PW91 gives marcasite-type RuAs2 (space group Pnnm) a wavenumber of the lowest-lying optical phonon at the Brillouin zone centre (negative if imaginary) of 125.1 cm⁻¹.
PBE gives Ni (space group Fm-3m) a C12 of 160.1 GPa, a C44 of 131.1 GPa and a largest atomic spin magnetic moment of 0.721 μB. Experiment gives it a C12 of 155 GPa (single crystal, mean of published measurements), a C44 of 125 GPa (cubic, single crystal, 298 K) and an ordered moment of 0.6 μB (for Ni, reduced to saturation at 0 K).
PBEsol predicts that monoclinic ordered Ge0.75Si0.25O2 (space group C2/m, monoclinic) (-2.4% uniaxial strain along [001], other dimensions held) has an average electron effective mass of 0.29 m_0.
revTPSS predicts that tetragonal Cs3NbO8 (space group I-42m, tetragonal) has an atomic volume of 20 A^3/atom.
PBE predicts that MnFePt6 (space group P4/mmm) has an atomic volume of 15 A^3/atom.
PBEsol predicts that hexagonal CeGa2 (space group P6/mmm, hexagonal) (remark: doubtful) has a unit cell dimension a of 4.221 angstrom and a lattice parameter c of 4.113 angstrom. As measured, it has a = 4.32, c = 4.34 Å (AlB2 type).
HSE06@PBE gives trigonal ordered Ge0.125Si0.875C (space group P3m1, trigonal) (+1.5% shear strain between [1-100] and [0001]) a calculated minimum direct energy gap of 4.351 eV.
PET-OMat-S (machine-learned potential) gives NiCo2S4 (space group Fd-3m) (+1.5% uniaxial strain along [001]) an atomic volume of 15 A^3/atom.
r2SCAN+rVV10 gives monoclinic ordered HgS0.75Se0.25 (space group C2/m, monoclinic) a density of states N(E) averaged over approximately E_F ± 0.2 eV of 0.395 states/eV per atom.
PBE gives fcc Pd (-3% biaxial strain in the (110) plane) an atomic volume of 15 A^3/atom. As measured, unstrained Pd (Fm-3m) has a volume of 14.75 Å³/atom (diffraction).
PBEsol predicts that tetragonal SrPbTi2O6 (space group I-42m, tetragonal) (+1% biaxial strain in the (001) plane) has a calculated bandgap of 1.9 eV. As measured, Pb0.5Sr0.5TiO3 (alloy) has an optical gap of 3.55 eV (film).
r2SCAN predicts that B2 YZn (space group Pm-3m, cubic) has a density of states N(E) averaged over approximately E_F ± 0.2 eV of 0.907 states/eV per atom and a mean Fermi velocity ⟨v_F⟩ of 3.838 10⁵ m/s.
EAM (force field) predicts that cubic Laves phase Au2Pb has an atomic volume of 21 A^3/atom. In experiments on Au2Pb (Fd-3m), the volume is 20.75 Å³/atom (diffraction).
r2SCAN gives tetragonal Ni2InBi (space group P4mm, tetragonal) (at 8 GPa) a calculated bandgap of 0.0 eV.
PBEsol gives tetragonal Fe4CoNi3 (space group P4mm, tetragonal) (-1.2% biaxial strain in the (100) plane) a density of states N(E) averaged over approximately E_F ± 0.2 eV of 1.018 states/eV per atom, a spin polarization near the Fermi level of -35.48 %, a largest atomic spin magnetic moment of 2.411 μB, a strain energy per atom of 4.227 meV atom⁻¹ and an average in-plane normal stress (+ tensile, − compressive) of -5.110 GPa.
PBE predicts that tetragonal Nb3Fe3Ga2C2 (space group P-4m2, tetragonal) (on the lattice of Cr3Fe3Ga2C2) (remark: doubtful) has a net spin moment of 0.4 μ_B/atom.
PBEsol gives orthorhombic ordered PtGe0.5Si0.5 (space group Pmn21, orthorhombic) (+1.5% uniaxial strain along [010], other dimensions held) a calculated bandgap of 0.0 eV.
PBE gives orthorhombic Cd3Se2Te (space group Imm2, orthorhombic) a unit cell dimension a of 4.475 angstrom, a lattice parameter b of 13.41 angstrom, a lattice parameter c of 6.308 angstrom, a volumetric mass density of 5.463 g/cm^3 and an avg. NN distance r_NN of 2.705 angstrom.
PBE+D3(BJ) predicts that a nanosheet of In8Te2Se5S (+3% uniaxial strain in its plane, at right angles to a shortest lattice vector) has a directionally averaged hole effective mass (harmonic mean) of 0.269 m_0.
PBEsol predicts that rhombohedral InGa2AlSe6 (space group R3, rhombohedral) has a calculated bandgap of 0.0 eV.
PBEsol predicts that orthorhombic SnSi3C2Ge2 (space group Pmm2, orthorhombic) has an E_f of 0.4 eV atom⁻¹.
WC predicts that a sheet of Ti2GeO2 (on the lattice of V2GeO2) has a workfunction of 5.4 eV.
GFN1-xTB (tight binding) gives alpha-Ti (space group P63/mmc) (+1.6% biaxial strain in the (0001) plane) (remark: without LO-TO splitting) a highest optical phonon frequency at Γ of 305 cm⁻¹.
PET-OMAD-S (machine-learned potential) predicts that monoclinic HfTi3Si3Ge (space group Pm, monoclinic) (+1.6% biaxial strain in the (010) plane, other dimensions held) has a strain energy per atom of 7.541 meV atom⁻¹ and an average in-plane normal stress (+ tensile, − compressive) of 4.753 GPa.